Simulation summary

MoW$_{3}$SSe$_{7}$ in P3m1, v$_{W}^{×}$ defect (site 2 of 3), 36 atoms per supercell, pure elements as reference; PET-OMat-S+D3(BJ) (machine-learned potential); defect formation enthalpy ΔH$_{f}$ 4.3 eV
B2 AuMg, Mg$_{Au}^{×}$ defect, simulation box of 32 atoms; SCAN; N(E) within ~0.4 eV of E$_{F}$ 0.274 states/eV per atom
VTiHf$_{2}$O$_{8}$ in P2/m, Va$_{Hf}^{×}$ defect, simulation box of 24 atoms; PBE (remark: doubtful: the moment doesn't fit the electron count, so bands are partly filled on this k-mesh); net magnetic moment of the simulation cell (spin only) 1.027 Bohr magnetons; maximum local spin moment 0.599 Bohr magnetons
TiTaAl2 in Pmmm, (110) surface, 9.3 Å film; PBEsol; N(E) within ~0.2 eV of E$_{F}$ 0.909 states/eV per atom
Ga2AlPAs2 in Cm; PBEsol; volume per atom 22 A^3/atom
Zn$_{6}$Cd$_{3}$Mg$_{3}$Se$_{8}$S$_{4}$ in Cm; PBEsol; conduction-band effective mass 0.12 m0
Pd$_{2}$Si in P31m, Al$_{Si}$ defect (site 2 of 2), substituted fraction x = 1/9; PBEsol; N(E) within ~0.4 eV of E$_{F}$ 0.256 states/eV per atom
In$_{3}$PSb$_{2}$ in Imm2, (010) face, slab thickness = 6.7 Å; PBE+D3(BJ); ionization energy 4.8 eV
Sn$_{2}$Si$_{4}$C$_{3}$Ge$_{3}$ in P3m1, v$_{Si}^{×}$ defect (site 2 of 4), 36 atoms per supercell, pure elements as reference; SCAN (remark: doubtful: it includes the strain energy of another functional's geometry); defect formation enthalpy ΔH$_{f}$ 2.0 eV
LiAuCuIn in F-43m, (110) surface, 8.8 Å film; PBE+D3 (remark: doubtful: it includes the strain energy of another functional's geometry); specific surface energy 1.3 J/m^2
wurtzite ZnO, (10$\bar{1}$0) face, slab thickness = 5.6 Å; HSE06@PBE; ionization energy 7.4 eV; vs lab value: ionisation energy = 8 eV ((10-10) face)
Sc2Pb, (10-10) film, about 9 Å thick; WC; vacuum work function 3.6 eV
CdPbTe$_{2}$ in R$\bar{3}$m, (11$\bar{2}$0) face, slab thickness = 8.8 Å; PBEsol; calculated minimum vertical band gap 1.021 eV
Zn$_{3}$S$_{2}$Se in P3m1, v$_{S}^{×}$ defect (site 2 of 4), 36 atoms per supercell, pure elements as reference; PBEsol; defect formation enthalpy ΔH$_{f}$ 3.7 eV
cubic PtK$_{2}$Br$_{6}$ in Fm$\bar{3}$m, (111) face, slab thickness = 6.1 Å; PBE; ionization energy 6.3 eV
InGa3Al2As4N2 in Cm; SevenNet-0 (machine-learned potential); B$_{0}$ 59 GPa
AlN in F$\bar{4}$3m; PBE; cell parameter a 4.401 angstrom; crystallographic density D$_{x}$ 3.194 g cm⁻³; average nearest-neighbor distance ⟨d$_{NN}$⟩ 1.906 angstrom; mean bond length at the Al site for 4-fold coordination 1.906 angstrom; vs lab value: a = 4.38 Å (zincblende); AlN (P63mc): density = 3.25 g/cm³ (ceramic)
NiPtGeSi in Pmn2$_{1}$; PBE (remark: doubtful: it includes the strain energy of another functional's geometry); heat of formation -0.5 eV/atom
GaScAl2O6 in Imm2, P substituting for O (next to 2 Al and 1 Sc), 1 in 24; PBEsol; net magnetic moment of the simulation cell (spin only) 1.001 Bohr magnetons; maximum local spin moment 0.267 Bohr magnetons
WN in P6$_{3}$/mmc, In$_{W}$ defect (site 2 of 2), substituted fraction x = 1/16; PBEsol; N(E) within ~0.4 eV of E$_{F}$ 0.319 states/eV per atom
Na$_{8}$TeSeO$_{10}$ in P1; PBE (remark: doubtful: the cell and its end members may not have kept one structure); Na$_{4}$TeO$_{5}$–Na$_{4}$SeO$_{5}$ mixing energy (P$\bar{1}$ endmembers as reference) 5.560 meV atom⁻¹
Al$_{5}$Cu$_{4}$Au in Cm, (010) face, slab thickness = 4.1 Å; r2SCAN; average nearest-neighbor distance ⟨d$_{NN}$⟩ 2.502 angstrom; distance between the top and bottom atomic planes of the slab 2.434 angstrom; minimum distance between any two atoms 2.463 angstrom
NiPtCo$_{2}$Fe$_{2}$ in Amm2; PBEsol; N(E) within ~0.2 eV of E$_{F}$ 0.850 states/eV per atom; spin polarization near the Fermi level -57.65 %; maximum local spin moment 2.773 Bohr magnetons
NbTaO$_{5}$ in Pm, v$_{O}^{×}$ defect (next to 2 Ta), simulation box of 28 atoms; r2SCAN (remark: doubtful: the moment doesn't fit the electron count, so bands are partly filled on this k-mesh); net magnetic moment of the simulation cell (spin only) 0.566 Bohr magnetons; maximum local spin moment 0.043 Bohr magnetons
W3AlC2 in P63/mmc, In substituting for Al, 16.7% In; WC; N(E) within ~0.4 eV of E$_{F}$ 0.599 states/eV per atom
C16 CuAl$_{2}$, (101) face, slab thickness = 7.5 Å; WC; N(E) within ~0.2 eV of E$_{F}$ 0.363 states/eV per atom
MgHgZn2Te4 in P-4m2, V substituting for Zn, 1 in 8; PBE; maximum local spin moment 2.423 Bohr magnetons
Ti$_{2}$CN in R$\bar{3}$m, v$_{Ti}^{×}$ defect (next to 6 C), simulation box of 32 atoms; AM05; N(E) within ~0.4 eV of E$_{F}$ 0.284 states/eV per atom
Co$_{6}$MoTa in P4/mmm, Nb$_{Mo}$ defect, substituted fraction x = 1/4; PBE; N(E) within ~0.4 eV of E$_{F}$ 0.991 states/eV per atom; spin polarization near the Fermi level -0.92 %; net magnetic moment of the simulation cell (spin only) 0.786 Bohr magnetons; maximum local spin moment 0.054 Bohr magnetons
CuO in P42/mmc, (101) surface, 10.3 Å film; PBE; specific surface energy 0.6 J/m^2
Sb$_{2}$Se$_{2}$Te in R3m, two-dimensional crystal, 1-layer slab; PBE+D3(BJ) (remark: doubtful); EA 4.7 eV
Zn$_{2}$BaP$_{2}$ in I4/mmm, (101) face, slab thickness = 7.6 Å; revPBE (remark: doubtful: it includes the strain energy of another functional's geometry); specific surface energy 0.5 J/m^2